First-principles data

formula; space group; system; observed; functional; mean atomic volume [A^3/atom]
Na4TaO4; I4/m, #87; -; -; SevenNet-0 (machine-learned potential); 16
Ba2HfSnSe6; P-3m1; -; -; SevenNet-l3i5 (machine-learned potential); 30
cinnabar-type CdTe; P3121, #152; +3% (10-10) biaxial strain; unstrained CdTe (F-43m): volume 34.01 Å³/atom (diffraction); CHGNet 0.3.0 (machine-learned potential); 33
ScNbP2Br2; Pm, #6; -; -; PET-OMAD-S+D3(BJ) (machine-learned potential); 22
Hg4Se3S; P-43m; -; -; Stillinger-Weber (force field); 27
Li2FeP2S6; P312, #149; -; -; MACE-MPA-0 (machine-learned potential); 19
TaTiSiGe; Pm, #6; -; -; LAK; 16
RbPbI2Br; P4/mmm, #123; at p = 4 GPa; -; DFT (PBEsol); 39
Sn3CdO4; C2/m, #12; -; -; DFT (LDA); 16
TiReTe4; P-6m2, #187; at p = 2 GPa; -; rev-vdW-DF2; 25
TlF; Pm-3m, #221; -; TlF (Pma2): volume 21.63 Å³/atom (diffraction); PET-MAD-S 1.6 (machine-learned potential); 19
Ga2SeS; P-6m2; -; -; PBE+D3(BJ); 23
Sc6Se2Te7; C2/m; -; -; rev-vdW-DF2; 29
Ca2SiO4; P21/c; -; volume 12.24 Å³/atom (diffraction); DFT (r2SCAN); 13
La3Ir4Fe4B6; Fmm2, #42; -; -; SevenNet-0 (machine-learned potential); 13
Au3CuNi2Sn2; Amm2, #38; uniaxial strain ∥ [100]: -3.6%; -; DFT (r2SCAN); 17
CaZrTa2O8; C2, #5; -1.5% (100) biaxial strain; -; MACE-MPA-0 (machine-learned potential); 12
Pd4SiGe; P-6m2, #187; -; -; DFT (r2SCAN); 15
hcp Mg; P63/mmc; -2% biaxial strain in the (0001) plane; unstrained Mg (P63/mmc): volume 23.79 Å³/atom (diffraction); EAM (force field); 22
CaTaB4C4; P4/m; -; -; MACE-MPA-0 (machine-learned potential); 9
Li4MoCrO8; Amm2; -; -; DFT (PBEsol); 11
Pb2SnTiO6; Amm2, #38; -; -; DFT (PBEsol); 13
NaGaSe2; I4/mcm, #140; -; -; DFT (LDA); 21
SnGe; P-6m2; +3% biaxial strain in the (11-20) plane; -; PET-OMat-S (machine-learned potential); 31
AlB3P4; Pmm2, #25; -; -; GFN1-xTB (tight binding); 19
TiVO4; Pc, #7; uniaxial strain ∥ [010]: -2.25%; -; DFT (PBEsol); 10
Ag6SnBi; Pmm2, #25; -; -; PET-MAD-S 1.6 (machine-learned potential); 20
Ag2GaAlO4; P-6m2; -0.8% biaxial strain in the (10-10) plane; -; DFT (PBE); 12
Al2Si2O7; C2/c; -; -; MACE-MPA-0 (machine-learned potential); 11
Hf2Ti5IrSi8; Pm; +3.6% biaxial strain in the (010) plane; -; DFT (PBEsol); 16
NbWMoS6; Cm, #8; -1% (100) biaxial strain; -; GFN1-xTB (tight binding); 17
GeSi2O6; C222, #21; +1.5% (001) biaxial strain; -; DFT (PBE); 15